DFT results

Calculations on C14H8S6 in P21/c (at 4 GPa) with rVV10 yield an atomic volume of 10.9 Å3/atom. Experimentally, C14H8S6 (P21/c) at ambient pressure has a volume of 13.42 Å³/atom (298 K, diffraction).

Calculations on Rb2SrSn2Se4 in C2/m with r2SCAN yield an atomic volume of 33.4 Å3/atom.

With vdW-DF-C09, we obtain for Sn2PtTe6 in P-3m1 an atomic volume of 28.7 Å3/atom.

With PBEsol, we obtain for KZnCoH6 in P312 an atomic volume of 10.5 Å3/atom.